As₂GaIn₄P₃ (R3m)
functional: r2SCAN
remark: doubtful
average κ_L at 300 K: 17.23 W/(m·K)
lattice thermal conductivity parallel to c (300 K): 13.46 W/(m·K)
isotropic average of the lattice thermal conductivity tensor at 300 K in the absence of isotopic disorder: 17.31 W/(m·K)

Y4Te3 (R-3m)
functional: mTASK
N(E) within ~0.2 eV of E_F: 0.444 states/eV per atom

O₃W (P4̄2₁m), biaxially strained by +1.5% in the (001) plane
functional: HSE06
V/N: 14.0 A^3/atom
experiment: unstrained O3W (P21/c): volume = 13.24 Å³/atom (diffraction)

Ba₂CP₂Sc₂ (I4/mmm)
functional: HISS
N(E) within ~0.2 eV of E_F: 0.053 states/eV per atom

In₂S₃ (Imm2), uniaxial strain ∥ [100]: -1%
functional: GLLB-SC
calculated bandgap energy: 2.21 eV
experiment: unstrained In2S3 (I41/amd): band gap = 2.1 eV

Sc2ZrPd3 (P4/mmm)
functional: MACE-MPA-0 (machine-learned potential)
V/N: 18.4 A^3/atom

BaMgOSr₂ (P4/mmm)
functional: HSE06
N(E) within ~0.4 eV of E_F: 0.531 states/eV per atom
Voigt–Reuss–Hill shear modulus: 20.09 GPa
VRH Young's modulus: 49.30 GPa
highest Γ-point phonon frequency of the simulation cell: 199.7 1/cm
isotropic Poisson ratio (VRH): 0.227
polycrystalline longitudinal sound velocity: 3.931 km/s

C₆MoSi₅ (P3m1)
functional: GFN1-xTB (tight binding)
V/N: 11.8 A^3/atom

ordered Mg₀.₂₅Hg₀.₇₅Se (I4̄2m)
functional: r2SCAN
remark: doubtful
κ_L perpendicular to c at 300 K: 0.546 W/(m·K)

V3Au2 (I4/mmm)
functional: PBEsol
bulk modulus B_0: 194 GPa

ordered Hg₀.₄Zn₀.₆S (R3m)
functional: r2SCAN
directional harmonic mean hole mass ⟨1/m_h*⟩⁻¹: 0.383 m_0

Cd₂O₄Pb (C2/m)
functional: MACE-MPA-0+D3(BJ) (machine-learned potential)
V/N: 14.3 A^3/atom

Sc4Sb3S (Cmmm)
functional: r2SCAN
V/N: 23.5 A^3/atom

HfO₄Sr₂ (Pbam)
functional: PBEsol
remark: without LO-TO splitting
highest-frequency Γ mode without LO–TO splitting: 631 1/cm

CsF₅Sr₂ (I4/mmm)
functional: WC
electron effective mass: 0.51 m_0

AlCoMnTa (F4̄3m), at p = 1.5 GPa
functional: r2SCAN
V/N: 12.8 A^3/atom